With mTASK, we obtain for rhombohedral tetracesium lead hexabromide (on the r2SCAN+rVV10 structure) a computed E_g of 5.72 eV. When it is measured, the optical gap is 3.9 eV (Pb2+ A-band transition energy).
Calculations on chalcopyrite FeAgSe₂ with optB88-vdW yield a computed E_g of 0.06 eV. Experiment gives FeAgSe2 (I-42d) a band gap of 0.23 eV (chalcopyrite).
Calculations on bismuth selenoiodide (BiSeI) (space group #62) (on the r2SCAN+rVV10 structure) with LC-ωPBE yield a computed E_g of 6.39 eV. In the lab, it shows a band gap of 1.32 eV (SbSI type).
With LC-ωPBE, we obtain for Ba₄Ge₃S₉Cl₂ (space group #173) (on the r2SCAN+rVV10 structure) a computed E_g of 8.94 eV. When it is measured, the band gap is 2.91 eV (hexagonal).
With optB86b-vdW, we obtain for gamma-Ge3N4 (space group Fd-3m) a computed E_g of 2.07 eV.
Calculations on B1 manganese(II) oxide (on the r2SCAN+U structure) with LC-ωPBE yield a computed E_g of 8.23 eV. Experimentally, it has a band gap of 3.9 eV.
With DFT (LDA), we obtain for barium gadolinium niobate (Ba₂GdNbO₆) (space group #87) a computed E_g of 2.74 eV.
Calculations on In₄Ba₅Te₄S₇ (space group #44) (on the r2SCAN+rVV10 structure) with CAM-B3LYP yield a computed E_g of 4.59 eV. When it is measured, the band gap is 2.13 eV (optical absorption edge).
Calculations on CsSmGeSe4 (space group P212121) (on the r2SCAN+rVV10 structure) with G0W0@r²SCAN (remark: 4f levels left out) yield a computed E_g of 3.18 eV. When it is measured, the band gap is 2.2 eV.
Calculations on Er211 (BaEr₂CuO₅) (space group #62) with r²SCANh (remark: 4f levels left out) yield a computed E_g of 3.01 eV.
With HSE06+D3, we obtain for distorted inverse spinel lithium copper vanadate a computed E_g of 3.29 eV. Experiment gives it an optical gap of 2.15 eV (single crystal, along b, ellipsometry on cooling).
With DFT-HSE06, we obtain for orthorhombic iodine a computed E_g of 2.11 eV. Measurements on it find a band gap of 1.3 eV.
Calculations on Ba₃P₃O₁₀Cl (space group #29) (on the r2SCAN structure) with an optimally tuned hybrid with spin-orbit coupling yield a computed E_g of 8.86 eV.
Calculations on yttrium chloride (YCl₃) (space group #12) with HSE06+D3 yield a computed E_g of 5.87 eV.
With SCAN, we obtain for SnCdTl₂Se₄ (space group #121) a computed E_g of 0.96 eV. As measured, it has a band gap of 1.32 eV (300 K, optical absorption).
With mBJ, we obtain for tetragonal lead titanate (on the r2SCAN structure) a computed E_g of 2.30 eV.
Calculations on rubidium tetrachloroaurate (RbAuCl₄) (space group #15) (on the r2SCAN+rVV10 structure) with CAM-B3LYP yield a computed E_g of 6.17 eV. Experiment gives it an optical gap of 2.37 eV (layered ABX4 type, monoclinic, powder absorption spectroscopy).
Calculations on HgBaS₂ (space group #26) with vdW-DF-cx yield a computed E_g of 1.14 eV.
With G0W0@r²SCAN, we obtain for CsErZnTe3 (space group Cmcm) (on the r2SCAN+rVV10 structure) (remark: 4f levels left out) a computed E_g of 2.74 eV. As measured, it has a band gap of 2.12 eV (orthorhombic, approximate).
With r²SCAN+D4, we obtain for SnGa₄Se₇ (space group #7) a computed E_g of 2.14 eV. Measurements on it find a band gap of 2.55 eV.
Calculations on chalcopyrite silver indium selenide (on the r2SCAN+rVV10 structure) with DFT-HSE06 yield a computed E_g of 0.93 eV. Experiment gives AgInSe2 (I-42d) a band gap of 1.2 eV (chalcopyrite, direct).
Calculations on delafossite silver indium oxide with rVV10 yield a computed E_g of 0.12 eV. In experiments on AgInO2 (R-3m), the optical gap is 1.9 eV (optical onset).
Calculations on tetragonal lanthanum oxychloride (space group #129) with PBE0 yield a computed E_g of 6.50 eV.
Calculations on LiBaF3 (space group Pm-3m) with DFT-PBE yield a computed E_g of 6.67 eV. In the lab, it shows an optical gap of 10.08 eV (single crystal, VUV absorption edge).